monoclinic LuTaSe$_{4}$ in P2/c / r2SCAN+D3(BJ) / heat of formation -1.23 eV per atom
trigonal NiRu$_{3}$Cu$_{8}$ in P$\bar{3}$m1 / PBEsol / mean density of states in a window of roughly ±0.4 eV centred on E$_{F}$ 0.743 states/eV per atom / VRH shear modulus G 86.16 GPa / Hill-averaged Young's modulus 227.7 GPa / C$_{11}$ 375.7 GPa / C$_{12}$ 160.0 GPa / C$_{13}$ 124.6 GPa
PNO in Cc, +1% biaxial strain in the (001) plane / LDA / computed minimum direct band gap 5.379 eV
Zn2BeSTeSe in C2, #5 / PBEsol / volume per atom 21.1 Å^3/atom
rhombohedral TiW$_{4}$ in R$\bar{3}$m / r²SCAN / volume per atom 15.8 Å^3/atom
trigonal Pt$_{3}$TeS$_{2}$Se$_{3}$ in P3m1 / HSE06+D3(BJ) (remark: doubtful: it relaxed to a cell whose proportions differ from the given one's by over 8%) / heat of formation -0.46 eV per atom
Zr2Co2BiSb in P-4m2, 2 + 2 superlattice / GW (G₀W₀@HSE06) / computed band gap E$_{g}$ 1.14 eV
rhombohedral Mo$_{2}$WB$_{6}$ in R$\bar{3}$m / PBEsol / lowest Γ-point phonon frequency excluding acoustic modes (imaginary reported as negative) 113.0 1/cm
orthorhombic TaMo$_{4}$W in Amm2 / HSE06 / computed band gap E$_{g}$ 0.00 eV
D03 Fe$_{3}$Al / EAM (force field) (remark: without LO-TO splitting) / highest phonon wavenumber at q = 0 (without LO–TO splitting) 324 1/cm
rhombohedral SrClBr in R$\bar{3}$m, +1% (11$\bar{2}$0) biaxial strain, out-of-plane dimension fixed / r²SCAN (remark: without LO-TO splitting) / highest phonon wavenumber at q = 0 (without LO–TO splitting) 171 1/cm
monoclinic LiO in C2/m, -1.2% uniaxial strain parallel to [010] / SCAN / volume per atom 8.7 Å^3/atom [measured: unstrained LiO (P63/mmc): volume 8.37 Å³/atom (diffraction)]
cubic Li$_{2}$RuIn in F$\bar{4}$3m / BEEF-vdW / volume per atom 15.9 Å^3/atom
Ir3Pd3Ge2Si in P-6 / PBEsol / lowest Γ-point phonon frequency excluding acoustic modes (imaginary reported as negative) 30.92 1/cm
ScPtPdIn in F-43m / mBEEF / volume per atom 17.3 Å^3/atom
tetragonal Ta$_{2}$Pt$_{3}$ in I4/mmm / r²SCAN / incompressibility 255 GPa
tetragonal Rb$_{2}$CdF$_{2}$Cl$_{2}$ in I4/mmm / HSE06 (remark: without LO-TO splitting) / highest phonon wavenumber at q = 0 (without LO–TO splitting) 288 1/cm
orthorhombic Hf$_{2}$ZrGa$_{3}$Al$_{6}$ in Fmmm, under 4 GPa / LAK / mean density of states in a window of roughly ±0.4 eV centred on E$_{F}$ 0.273 states/eV per atom
hexagonal SrMgNI in P$\bar{6}$m2 / TASK (remark: doubtful) / hole eff. mass (directional harmonic avg.) 3.931 m0
stannite Cu$_{2}$HgSnSe$_{4}$ / r²SCAN / mass density 6.411 g/cm3 / mean nearest-neighbour distance 2.473 Å / lattice constant a 5.864 Å / length of lattice vector c 11.48 Å / average distance from Se to its 4 nearest neighbors 2.527 Å [measured: density 6.531 g/cm³ (stannite, 300 K, X-ray), a = 5.818, c = 11.48 Å (stannite, 300 K)]
BeGaAlTe4 in I-4, -0.8% biaxial strain in the (001) plane / GW (G₀W₀@PBEsol) / computed band gap E$_{g}$ 1.75 eV
Zr2TiAu in P4/mmm / r²SCAN / phonon resistivity ρ$_{ph}$ perpendicular to c at T = 300 K 52.90 uOhm cm / phonon-induced electrical resistivity in the c direction at 300 K 108.8 uOhm cm / electron-phonon coupling strength λ 0.581 / electron mean free path λ (300 K) 2.930 nm
tetragonal LaZn$_{4}$Si$_{3}$ in P4/mmm / HSE06 (remark: doubtful: it includes the strain energy of another functional's geometry) / heat of formation -0.25 eV per atom
trigonal RbMgBiCl$_{6}$ in P312 / DD-PBE0 / computed band gap E$_{g}$ 6.42 eV
KBeN in Cmce / PBEsol / lowest Γ-point phonon frequency excluding acoustic modes (imaginary reported as negative) 80.99 1/cm / mean electronic dielectric constant ε$_{∞}$ 4.503 / orientation-averaged phonon thermal conductivity at 300 K 7.930 W m-1 K-1 / κ$_{l}$,avg (300 K, no isotope scattering) 7.985 W m-1 K-1 / direction-averaged n(0) 2.122
rhombohedral GaAlPSb in R3m / MN15-L / electron effective mass m* 0.35 m0
monoclinic LaPbSOCl in Pm / r²SCAN (remark: doubtful: the cell and its end members may not have kept one structure) / enthalpy of mixing ΔH$_{mix}$ from the P21/m end members LaPbO$_{2}$Cl and LaPbS$_{2}$Cl 47.01 meV per atom
rutile ZnF$_{2}$ in P4$_{2}$/mnm / HSE06@PBE / computed band gap E$_{g}$ 6.06 eV [measured: band gap 7.0 eV]
cubic GdFe$_{2}$ in F$\bar{4}$3m / PBEsol+U / mean density of states in a window of roughly ±0.2 eV centred on E$_{F}$ 1.079 states/eV per atom / spin polarization P close to the Fermi level -12.73 % / highest spin moment of any atom 7.109 μ_B
tetragonal AuAlTe$_{2}$ in I$\bar{4}$2d / PET-MAD-S 1.6 (machine-learned potential) / heat of formation -0.36 eV per atom
InGa3Te3S in P3m1, +1% biaxial strain in the (0001) plane / SCAN+rVV10 (remark: doubtful: the cell isn't fully relaxed) / computed minimum direct band gap 0.646 eV
monoclinic ICl in P2$_{1}$/c / LDA / volume per atom 29.4 Å^3/atom [measured: volume 35.72 Å³/atom (diffraction)]